Pd3Cu (I4/mmm) / HSE06 hybrid DFT / computed band-gap energy 0.00 eV
In2GaAl3As6 (P3m1) / GGA-PBEsol / computed minimum direct energy gap 0.267 eV
MgZnCd2S2Se2 (Pm) / SevenNet-0+D3(BJ) (machine-learned potential) / formation energy from the elements -0.82 eV per atom
Sn2Pb5Si (R3m) / PET-OMat-S (machine-learned potential) / polycrystalline shear modulus in the Voigt-Reuss-Hill approximation 10.31 GPa / E_Hill 27.87 GPa / elastic modulus C11 46.73 GPa / elastic modulus C12 25.25 GPa / elastic modulus C13 20.94 GPa / elastic modulus C33 53.03 GPa
cubic Dy4Ni4BiSb3 (P-43m, no. 215) / PET-OMat-S (machine-learned potential) / bulk modulus B 90 GPa
monoclinic PSe2 (C2, no. 5) / r2SCAN+D3(BJ) / mass density 3.970 g/cm³ / average nearest-neighbor distance 2.286 Å / cell parameter a 14.83 Å / unit-cell edge length b 4.294 Å / c-axis length 11.82 Å / cell angle beta (conventional cell) 122.9 deg
tetragonal Pb5C4Ge (I-4, no. 82) / HSE06 hybrid DFT / computed band-gap energy 0.00 eV
orthorhombic InB4N5 (Imm2, no. 44), at a pressure of 4.5 GPa / r2SCAN meta-GGA / frequency of the lowest Γ-point optical mode (negative values denote imaginary frequencies) 161.5 1/cm / lattice thermal conductivity at 300 K, averaged over x, y and z 66.57 W/mK / directionally averaged lattice thermal conductivity at 300 K without isotope scattering 70.60 W/mK
orthorhombic C3S2 (carbon subsulfide) (Cmce, no. 64), at a pressure of 2 GPa / PET-OMAD-S+D3(BJ) (machine-learned potential) (remark: doubtful: it relaxed to a cell whose proportions differ from the given one's by over 8%) / frequency of the lowest Γ-point optical mode (negative values denote imaginary frequencies) 49.53 1/cm
hexagonal Nb4InGaC2 (P-6m2, no. 187) / r2SCAN meta-GGA / cell parameter a 3.161 Å / c-axis length 13.98 Å / mass density 7.960 g/cm³ / average nearest-neighbor distance 2.372 Å
trigonal Pb2MnI6 (P-31m, no. 162) / rVV10 / frequency of the lowest Γ-point optical mode (negative values denote imaginary frequencies) 12.75 1/cm
tetragonal NaInSe2 (I-42d, no. 122) / GGA-PBEsol / volume per atom 30.0 Å^3/atom; vs experiment: NaInSe2 (R-3m): volume = 23.79 Å³/atom (diffraction)
cubic nickel diphosphide (Pa-3, no. 205) / PBEsol+DMFT / maximum long-time d-shell magnetic moment in the paramagnetic phase 0.044 Bohr magnetons / instantaneous d-shell moment (maximum over sites) 1.045 Bohr magnetons / quasiparticle mass renormalisation 1.070
tetragonal SrY2Ag2Au (I4mm, no. 107) / GGA-PBEsol / formation energy from the elements -0.48 eV per atom
tetragonal ordered Ga0.2Al0.8As (I-4m2, no. 119) / r2SCAN meta-GGA / formation energy from the elements -0.60 eV per atom
orthorhombic Sc3NiCu2 (Cmmm, no. 65), at a pressure of 8 GPa / HSE06 hybrid DFT / frequency of the lowest Γ-point optical mode (negative values denote imaginary frequencies) 53.28 1/cm
tetragonal PbCdSe2 (P4/nmm, no. 129) / PET-MAD-S 1.6 (machine-learned potential) / volume per atom 26.5 Å^3/atom
monoclinic MgCd3SeTe2S (Pm, no. 6) / HSE06 hybrid DFT / formation energy from the elements -0.79 eV per atom
MoPtS2Te2 (P3m1) / DFT-LDA / DOS near EF (about ±0.2 eV) 0.902 states/eV per atom / spin polarisation of the electronic states near the Fermi level 7.72 % / largest single-site spin moment (m_max) 0.395 Bohr magnetons
orthorhombic Al2NP (Pmn21, no. 31), biaxially strained by +2% in the (001) plane, cell otherwise fixed / PET-MAD-S 1.6 (machine-learned potential) / ΔE vs. the undeformed cell 11.90 meV atom⁻¹ / average in-plane stress (tensile positive) 6.235 GPa
trigonal CdZn5Se3Te3 (P3m1, no. 156) / r2SCAN meta-GGA / electron effective mass m* 0.12 m_0
trigonal KScCdF6 (P312, no. 149) / mBEEF (remark: doubtful) / harmonic mean of the directional hole effective masses 7.785 m_0
SrCaMgPSb (Cmc21) / GGA-PBEsol (remark: doubtful) / low-frequency dielectric constant 16.2
hexagonal MoN2 (molybdenum dinitride) (P-6m2, no. 187), +2.25% (0001) biaxial strain / MACE-MPA-0+D3(BJ) (machine-learned potential) / volume per atom 9.6 Å^3/atom
cubic ScRuNiSn (F-43m, no. 216) / GGA-PBEsol / DOS near EF (about ±0.2 eV) 0.755 states/eV per atom / ⟨vF⟩ 3.598 10⁵ m/s / free-carrier plasma energy averaged over all directions 4.602 eV / directionally averaged resistivity–mean free path product 9.529 10⁻¹⁶ Ω m²
cubic Co7Ga (Fm-3m, no. 225) / HSE12 (remark: doubtful: the cell isn't fully relaxed) / frequency of the lowest Γ-point optical mode (negative values denote imaginary frequencies) 98.15 1/cm
hexagonal V3N (P6322, no. 182), cell parameters taken from W3N / r2SCAN meta-GGA / frequency of the lowest Γ-point optical mode (negative values denote imaginary frequencies) 95.14 1/cm
HgCd3STe3 (R3m) / GGA-PBEsol / polycrystalline shear modulus in the Voigt-Reuss-Hill approximation 14.15 GPa / E_Hill 38.36 GPa / elastic modulus C11 66.64 GPa / elastic modulus C12 34.41 GPa / elastic modulus C13 30.92 GPa / elastic modulus C33 73.13 GPa
Mn6SSe2Te3 (Pm) / AM05 (remark: not the ground state; doubtful: it includes the strain energy of another functional's geometry) / formation energy from the elements -0.01 eV per atom
tetragonal GePdNi2Si2 (P4mm, no. 99) / r2SCAN meta-GGA / formation energy from the elements -0.24 eV per atom
cubic HfRuIrTl (F-43m, no. 216), cell parameters taken from HfRuIrAl / r2SCAN meta-GGA / average nearest-neighbor distance 2.703 Å / average distance from the Tl site to its 8 nearest neighbors 2.703 Å
monoclinic Ga3AlPSb3 (Cm, no. 8), -1% (010) biaxial strain / GGA-PBEsol / volume per atom 26.0 Å^3/atom